Calculated properties

When Br substituting for S in S (P3121) (under +1.5% of biaxial strain in the (0001) plane, 1 in 24) is calculated with LDA, the total magnetization of the cell is 0.999 μB and the highest spin magnetic moment among all atomic sites is 0.238 μB. When a neutral zirconium-on-hafnium antisite defect (site 1 of 2) in Hf3ZrO8 (P-4m2, No. 115) (48-atom cell, chemical potentials of the pure elements) is calculated with MACE-MPA-0+D3(BJ) (machine-learned potential), the energy of formation is 0.62 eV. When SnGe5C6 (P31m, No. 157) is calculated with PET-OMAD-S+D3(BJ) (machine-learned potential), the longitudinal sound velocity vl (polycrystalline) is 7.494 km/s, the transverse sound velocity vt of the polycrystalline aggregate is 4.595 km/s and the θD from elastic constants is 654.5 K. We ran SevenNet-l3i5 (machine-learned potential) on a neutral vacant oxygen site (next to 2 Ta) in TaNbO5 (Pm, No. 6) (+1% biaxial strain in the (001) plane of the ordered structure, 28-atom supercell, referenced to the pure elements) and found that its energy of formation is 4.66 eV. We ran PET-OMat-S (machine-learned potential) on a neutral vacant yttrium site in YSc2N3 (P4/mmm, No. 123) (48-atom cell, chemical potentials of the pure elements) and found that its energy of formation is 8.54 eV. We ran PBE+D3(BJ) on a (11-20) slab of In4As3Sb (P3m1, No. 156) (slab thickness = 6.7 Å) (remark: doubtful: it includes the strain energy of another functional's geometry) and found that its γ_surf is 0.58 J m⁻². We ran GGA-PBEsol on germanium-site gallium (next to 4 Ge) in SnGe3 (P3m1, No. 156) (1/27 substitution) and found that its substitution energy is -0.22 eV. We ran r²SCAN+rVV10 on a sheet of HfPtSe4 and found that its VBM depth below vacuum is 5.45 eV. We ran r²SCAN on Al3InSb2As2 (Cmm2, No. 35) and found that its enthalpy of formation is -0.37 eV atom⁻¹. We ran GGA-PBE on a neutral Cr vacancy in CrSi2 (I4/mmm) (27-atom cell, Cr-rich) and found that its energy of formation is 3.06 eV. We ran GGA-PBEsol on nitrogen-site carbon (site 2 of 3) in Sc3InN4 (Fmmm, No. 69) (1/16 substitution) and found that its theoretical maximum gap around the Fermi energy is 0.373 eV and its theoretical E_LUMO − E_HOMO is 0.000 eV. We ran EAM (force field) on a (10-10) slab of NiFe (R-3m, No. 166) (slab thickness = 4.4 Å) and found that its γ_surf is 1.79 J m⁻². When MoRu3Si4 (P-6m2, No. 187) is calculated with PET-OMat-S (machine-learned potential), the atomic volume is 13.8 Å³ per atom. We ran LDA on a (10-10) slab of alpha-MnTe (P63/mmc, No. 194) (slab thickness = 11.0 Å) (remark: not the ground state) and found that its density of states within about 0.2 eV of the Fermi energy is 0.738 states/eV per atom, its spin polarization around the Fermi energy is -3.87 % and its highest spin magnetic moment among all atomic sites is 4.103 μB. When a (100) slab of Cu3Sn (Pmmn, No. 59) (slab thickness = 4.3 Å) is calculated with revPBE, the density of states within about 0.2 eV of the Fermi energy is 0.539 states/eV per atom. When indium-site cadmium in InGaAlAs3 (Pmm2, No. 25) (1/4 substitution) is calculated with HSEsol (remark: doubtful), the total magnetization of the cell is 0.000 μB and the highest spin magnetic moment among all atomic sites is 0.000 μB. We ran r²SCAN on nitrogen-site carbon (site 2 of 2) in β-Si3N4 (P63/m, No. 176) (C doping level: 6.25%) and found that its total magnetization of the cell is 1 μB and its highest spin magnetic moment among all atomic sites is 0.388 μB. We ran SevenNet-l3i5+D3(BJ) (machine-learned potential) on a neutral K interstitial in K2TaNbO6 (P4/mmm) (30-atom cell, from the pure elements) and found that its energy of formation is 3.94 eV. When Hf5ZrGa2N2 (Cm, No. 8) is calculated with GGA-PBEsol, the mean Ga–neighbor distance (8 nearest neighbors) is 2.814 Å. When a (11-20) slab of K2PtC2 (P-3m1, No. 164) (slab thickness = 5.1 Å) is calculated with PET-OMat-S (machine-learned potential), the γ_surf is 0.26 J m⁻². We ran HSEsol on a (11-20) slab of NaAuTe (P63/mmc, No. 194) (slab thickness = 4.7 Å) and found that its theoretical Eg is 1.20 eV. We ran HSE on antimony-site lead (site 2 of 2) in a sheet of GeSb2Te4 (Pb doping level: 12.5%) (remark: doubtful) and found that its vacuum work function is 5.02 eV. When YNbO4 (P2/c, No. 13) is calculated with r²SCAN, the atomic volume is 12.2 Å³ per atom. When YNbO4 (C2/c) is measured, the volume is 12.36 Å³/atom (diffraction). When a (010) slab of In2GaAsSb2 (Imm2, No. 44) (slab thickness = 19.9 Å) is calculated with MACE-MPA-0 (machine-learned potential), the γ_surf is 0.38 J m⁻². When fluorite-type NiSi2 is calculated with SCAN, the density of states within about 0.4 eV of the Fermi energy is 0.275 states/eV per atom. We ran GGA-PBE on a (100) slab of RuSe2 (Pnnm, No. 58) (slab thickness = 4.9 Å) and found that its ⟨dNN⟩ is 2.369 Å, its z_max − z_min of the slab's atomic positions is 4.414 Å and its min. internuclear distance is 2.356 Å. We ran GGA-PBEsol on neutral interstitial nitrogen in ScGaN2 (P3m1, No. 156) (36-atom simulation cell) and found that its total magnetization of the cell is 1 μB and its highest spin magnetic moment among all atomic sites is 0.356 μB. When a neutral N interstitial in In3GaAl2N6 (P1) (24-atom cell) is calculated with r²SCAN+D4, the theoretical maximum gap around the Fermi energy is 0.710 eV and the theoretical E_LUMO − E_HOMO is 0.710 eV. When CsRb3I2Br2 (I4/mmm, No. 139) is calculated with vdW-DF, the atomic volume is 48.7 Å³ per atom. We ran MACE-MPA-0 (machine-learned potential) on a (110) slab of ZrWTe8 (P422, No. 89) (slab thickness = 13.7 Å) and found that its γ_surf is 0.13 J m⁻². We ran GGA-PBEsol on Ge3SnSi2N8 (C2, No. 5) and found that its atomic volume is 11.3 Å³ per atom. When a (100) slab of HfNiSi2 (Pmn21, No. 31) (slab thickness = 7.7 Å) is calculated with GGA-PBEsol, the ⟨dNN⟩ is 2.405 Å, the z_max − z_min of the slab's atomic positions is 6.034 Å and the min. internuclear distance is 2.278 Å.